Simulation summary

According to HSEsol, an atomically thin sheet of ordered W<sub>0.5</sub>Mo<sub>0.5</sub>S<sub>2</sub> (-0.75% in-plane biaxial strain) has an IP of 6.23 eV.
According to DFT (PBEsol), tetragonal BaAl<sub>2</sub>PbO<sub>6</sub> (No. 123) (at 1.5 GPa) has an average DOS within approximately ±0.2 eV of the Fermi level of 0.519 states/eV per atom.
At the GFN1-xTB (tight binding) level, rhombohedral ordered Al<sub>0.6</sub>Ga<sub>0.4</sub>P<sub>0.2</sub>As<sub>0.8</sub> (No. 160) shows a volume per atom of 22.4 Å³/atom.
At the vdW-DF-C09 level, orthorhombic Pb<sub>3</sub>ZrTi<sub>2</sub>O<sub>9</sub> (No. 25) (under biaxial strain of +2% in the (010) plane) shows a volume per atom of 13.5 Å³/atom.
According to DFT (PBE), 4H-Ag (P63/mmc) has a volume per atom of 17.8 Å³/atom. As measured, it has a volume of 18.04 Å³/atom (diffraction).
According to DFT (PBE), Ni has a mass per unit volume of 8.971 g/cm3, an avg. NN distance r<sub>NN</sub> of 2.486 Å, a lattice parameter a of 3.516 Å and an average Ni-site bond length (12 nearest neighbors) of 2.486 Å. Experimentally, it has a density of 8.9 g/cm³ (cubic, 293 K) and a = 3.524 Å (fcc).
According to DFT (PBE), CePdBi (F-43m) has a largest atomic spin magnetic moment of 0.907 μB.
At the r2SCAN+rVV10 level, an atomically thin sheet of Mo<sub>3</sub>Se<sub>5</sub>S (+1.5% in-plane biaxial strain) (remark: doubtful) shows an electron affinity χ of 4.39 eV.
According to DFT (PBE), hexagonal BeAl (No. 187) (at 4 GPa) has an average DOS within approximately ±0.2 eV of the Fermi level of 0.392 states/eV per atom and an average band velocity magnitude at E<sub>F</sub> of 11.50 10⁵ m/s.
According to DFT-LDA, hexagonal MoRe<sub>3</sub> (No. 187) (remark: doubtful: it includes the strain energy of another functional's geometry) has a heat of formation of 0.13 eV atom⁻¹.
According to DFT (PBE), orthorhombic SrTaNb<sub>2</sub>O<sub>6</sub> (No. 38) (uniaxially strained by +1.6% along [001], zero transverse strain) has a calculated bandgap of 0.00 eV.
At the PET-OMAD-S (machine-learned potential) level, rhombohedral PtAu (No. 166) (under biaxial strain of -1.6% in the (0001) plane) shows a volume per atom of 15.7 Å³/atom.
According to DFT (PBEsol), an atomically thin sheet of ZrS<sub>2</sub> has an IP of 6.38 eV.
According to DFT (PBE), YCu4Al8 (I4/mmm) (-1% biaxial strain in the (100) plane) (remark: doubtful) has an average of the two in-plane principal stresses (tension taken as positive) of -1.959 GPa.
At the DFT (PBEsol) level, gamma′-Co<sub>4</sub>N (ferromagnetic order) shows a volume per atom of 9.9 Å³/atom.
According to HSE06@PBE, rhombohedral ordered GeSe<sub>0.5</sub>Te<sub>0.5</sub> (No. 166) has a calculated min. direct gap of 0.615 eV.
According to PET-OMat-S+D3(BJ) (machine-learned potential), cubic CaF<sub>2</sub> (under biaxial strain of -2.4% in the (001) plane) has a volume per atom of 13.2 Å³/atom. As measured, unstrained CaF2 (Fm-3m) has a volume of 13.50 Å³/atom (100 K, diffraction).
At the DFT (PBEsol) level, rhombohedral ordered InP<sub>0.5</sub>Sb<sub>0.5</sub> (No. 160) (+1.5% shear, axes [1-100] and [11-20]) shows an avg. NN distance r<sub>NN</sub> of 2.636 Å, a minimum first-shell coordination distance d<sub>min</sub> of P of 2.537 Å and a maximum first-shell bond length around phosphorus of 2.641 Å.
According to DFT-LDA, monoclinic PbCdSn<sub>2</sub>S<sub>4</sub> (No. 12) (remark: doubtful: the gap is so narrow that the bands may be inverted) has an electron band mass of 0.22 m_e.
According to DFT (PBEsol), rhombohedral ZrNiSi<sub>4</sub> (No. 166) has a mass per unit volume of 4.705 g/cm3, an avg. NN distance r<sub>NN</sub> of 2.373 Å, a lattice parameter a of 3.676 Å, a unit-cell edge length c of 23.73 Å and an average Zr-site bond length (8 nearest neighbors) of 2.762 Å.
At the r2SCAN meta-GGA level, cubic RbPbCl<sub>3</sub> (at 0.5 GPa) shows a calculated bandgap of 2.37 eV.
At the r2SCAN meta-GGA level, monoclinic In<sub>2</sub>MnFeO<sub>6</sub> (No. 14) shows a magnetic moment of 0.00 μB per atom.
According to rev-vdW-DF2, orthorhombic SnO (No. 36) has a heat of formation of -1.33 eV atom⁻¹. In experiments on SnO (P4/nmm), the formation enthalpy is -68.4 kcal/mol (single crystal, 298 K).
At the DFT (PBE) level, Sc4GaN5 (C2/m) shows an electron band mass of 0.30 m_e.
According to r2SCAN meta-GGA, tetragonal LaYCu<sub>2</sub>Sb<sub>4</sub> (No. 99) (-1.2% uniaxial deformation along [100]) has a volume per atom of 23.9 Å³/atom.
According to DFT (PBE), monoclinic ordered PdGe<sub>0.5</sub>Si<sub>0.5</sub> (No. 11) has a volume per atom of 15.8 Å³/atom.
According to r2SCAN meta-GGA, trigonal TiNb<sub>2</sub>Mo<sub>3</sub>N<sub>6</sub> (No. 156) (+6.75% shear, axes [11-20] and [1-100]) has an avg. NN distance r<sub>NN</sub> of 2.163 Å, a minimum first-shell coordination distance d<sub>min</sub> of Ti of 2.102 Å and a maximum first-shell bond length around titanium of 2.154 Å.
At the PET-OMAD-S+D3(BJ) (machine-learned potential) level, trigonal ordered Cd<sub>0.25</sub>Mg<sub>0.75</sub>S<sub>0.625</sub>Se<sub>0.375</sub> (No. 156) (+3% biaxial strain parallel to (0001), zero out-of-plane strain) shows a strain energy of 16.29 meV atom⁻¹ and an average of the two in-plane principal stresses (tension taken as positive) of 3.467 GPa.
According to DFT (PBE), Cd5S3Se2 (Cm) has a direction-averaged hole mass m<sub>h</sub> (harmonic mean) of 0.233 m_e.
At the MACE-MPA-0 (machine-learned potential) level, trigonal YTiZr<sub>2</sub> (No. 156) shows a volume per atom of 23.6 Å³/atom.
According to SevenNet-0 (machine-learned potential), tetragonal VZn<sub>2</sub>Ge (No. 123) (remark: doubtful: it relaxed to a cell whose proportions differ from the given one's by over 8%) has a bulk modulus B<sub>0</sub> of 137 GPa.
According to CHGNet 0.3.0 (machine-learned potential), cubic Laves phase HfZn<sub>2</sub> has a bulk modulus B<sub>0</sub> of 85 GPa.